Calculated properties

formula, space group, experimental value, functional, volume [Å³/atom]
La3CuO2S3, No. 62, volume 19.20 Å³/atom (diffraction), HSE06 hybrid DFT, 19.3